Simulation summary

## Ra₂LaSbO₆ in No. 148
GGA-PBEsol results
length of lattice vector a: 6.150 Å
lattice parameter c: 15.02 Å
crystal density: 8.187 g/cm3
average nearest-neighbor distance ⟨dNN⟩: 2.230 Å
shortest center-to-vertex distance in the Ra coordination polyhedron: 2.952 Å
first-shell Ra bond distance (max.): 3.207 Å

## ordered Ga₀.₅Al₀.₅P₀.₅Sb₀.₅ in No. 25
r²SCAN results
length of lattice vector a: 4.102 Å
cell length b: 4.104 Å
lattice parameter c: 5.820 Å
crystal density: 4.227 g/cm3
average nearest-neighbor distance ⟨dNN⟩: 2.468 Å
shortest center-to-vertex distance in the Al coordination polyhedron: 2.418 Å

## LiCu2Si in Fm-3m
GGA-PBEsol results
length of lattice vector a: 5.687 Å
crystal density: 5.854 g/cm3
average nearest-neighbor distance ⟨dNN⟩: 2.463 Å
shortest center-to-vertex distance in the Li coordination polyhedron: 2.463 Å
first-shell Li bond distance (max.): 2.463 Å
measured: a = 5.776 Å (diffraction)

## YAgTe₂ (yttrium silver telluride) in No. 164
HSE results
length of lattice vector a: 4.350 Å
lattice parameter c: 7.054 Å
crystal density: 6.493 g/cm3
average nearest-neighbor distance ⟨dNN⟩: 3.061 Å
measured: YAgTe2 (trigonal, CuScS2 type, P3m1): density = 6.6 g/cm³ (X-ray)

## Ca4LaB3O10 in Cm, at 10 GPa
r²SCAN results
length of lattice vector a: 7.937 Å
cell length b: 15.59 Å
lattice parameter c: 3.533 Å
crystal density: 3.810 g/cm3
average nearest-neighbor distance ⟨dNN⟩: 1.656 Å
shortest center-to-vertex distance in the Ca coordination polyhedron: 2.211 Å
measured: Ca4LaB3O10 (Cm): a = 8.166, b = 16.076, c = 3.631 Å (295 K, powder XRD, on the paper's own axes)

## MgCd₂Te₃ (magnesium cadmium telluride) in No. 36, -1.5% [001] uniaxial strain
r²SCAN results
length of lattice vector a: 13.89 Å
cell length b: 8.020 Å
lattice parameter c: 7.445 Å
crystal density: 5.061 g/cm3
average nearest-neighbor distance ⟨dNN⟩: 2.804 Å
shortest center-to-vertex distance in the Mg coordination polyhedron: 2.785 Å

## Ga3AlN3As in Pm, -2.4% biaxial strain in the (001) plane
r²SCAN results
length of lattice vector a: 5.345 Å
cell length b: 3.272 Å
lattice parameter c: 6.006 Å
crystal density: 5.583 g/cm3
average nearest-neighbor distance ⟨dNN⟩: 1.983 Å
shortest center-to-vertex distance in the As coordination polyhedron: 2.277 Å

## L21 HfNi₂Al
r²SCAN results
length of lattice vector a: 6.042 Å
crystal density: 9.723 g/cm3
average nearest-neighbor distance ⟨dNN⟩: 2.616 Å
measured: a = 6.08 Å

## Ba₃MgO (barium magnesium oxide) in No. 221
r²SCAN results
length of lattice vector a: 5.594 Å
crystal density: 4.291 g/cm3
average nearest-neighbor distance ⟨dNN⟩: 3.029 Å
shortest center-to-vertex distance in the Ba coordination polyhedron: 2.797 Å
first-shell Ba bond distance (max.): 2.797 Å

## ordered Ga₀.₅Al₀.₅As₀.₅Sb₀.₅ in No. 160, under biaxial strain of -2% in the (0001) plane
r²SCAN results
length of lattice vector a: 4.113 Å
lattice parameter c: 20.75 Å
crystal density: 4.807 g/cm3
average nearest-neighbor distance ⟨dNN⟩: 2.500 Å
shortest center-to-vertex distance in the Al coordination polyhedron: 2.456 Å
first-shell Al bond distance (max.): 2.587 Å

## Cd₂Fe₃Si (cadmium iron silicide) in No. 166, under biaxial strain of +1.6% in the (0001) plane
r²SCAN results
length of lattice vector a: 5.264 Å
lattice parameter c: 11.28 Å
crystal density: 7.737 g/cm3
average nearest-neighbor distance ⟨dNN⟩: 2.541 Å
shortest center-to-vertex distance in the Fe coordination polyhedron: 2.417 Å
first-shell Fe bond distance (max.): 2.978 Å

## Mg-Hf-Zn-Ga compound MgHfZnGa in No. 47
r²SCAN results
length of lattice vector a: 3.891 Å
cell length b: 4.146 Å
lattice parameter c: 4.296 Å
crystal density: 8.097 g/cm3
average nearest-neighbor distance ⟨dNN⟩: 2.843 Å
shortest center-to-vertex distance in the Zn coordination polyhedron: 2.843 Å

## MgCdO2 in R3m
r²SCAN results
length of lattice vector a: 3.370 Å
lattice parameter c: 17.02 Å
crystal density: 5.020 g/cm3
average nearest-neighbor distance ⟨dNN⟩: 2.022 Å
shortest center-to-vertex distance in the Mg coordination polyhedron: 1.944 Å
first-shell Mg bond distance (max.): 2.031 Å

## Ti4ZnInN2 in P-6m2
r²SCAN results
length of lattice vector a: 3.043 Å
lattice parameter c: 13.61 Å
crystal density: 6.077 g/cm3
average nearest-neighbor distance ⟨dNN⟩: 2.282 Å

## La-Pt-Al compound La₂PtAl₃ in No. 166, at a pressure of 1 GPa
r²SCAN results
length of lattice vector a: 5.654 Å
lattice parameter c: 13.61 Å
crystal density: 7.326 g/cm3
average nearest-neighbor distance ⟨dNN⟩: 2.956 Å
shortest center-to-vertex distance in the La coordination polyhedron: 3.281 Å
first-shell La bond distance (max.): 3.463 Å

## ordered MoSSe₀.₅Te₀.₅ in No. 8, under biaxial strain of -2% in the (100) plane
r2SCAN+D3(BJ) results
length of lattice vector a: 13.20 Å
cell length b: 3.227 Å
lattice parameter c: 5.577 Å
crystal density: 6.528 g/cm3
average nearest-neighbor distance ⟨dNN⟩: 2.464 Å
shortest center-to-vertex distance in the S coordination polyhedron: 2.393 Å